Simulation summary

Compound  Symmetry  Case  observed  Functional  Result
ScZn3AlO6  R3m, #160  -0.75% biaxial strain in the (11-20) plane  -  DFT-HSE06  calculated smallest direct gap 3.873 eV; energy relative to the unstrained cell 1.203 meV/atom; mean in-plane stress, positive in tension -2.073 GPa
krypton (Kr)  P63/mmc, #194  -  Kr (solid, Fm-3m): band gap = 11.6 eV (single crystal)  HSE06+D3  calculated smallest direct gap 8.646 eV; median energy of the optical transitions 14.33 eV
cubic hafnium(IV) nitride  I-43d, #220  -3% biaxial strain in the (110) plane  unstrained Hf3N4 (I-43d): band gap = 1.8 eV (at an unstated temperature, by x-ray absorption and emission)  DFT-r2SCAN  calculated smallest direct gap 1.345 eV
CBrN  Pmmn, #59  +1.6% biaxial strain in the (010) plane, other dimensions held  -  DD-r²SCANH  calculated smallest direct gap 8.815 eV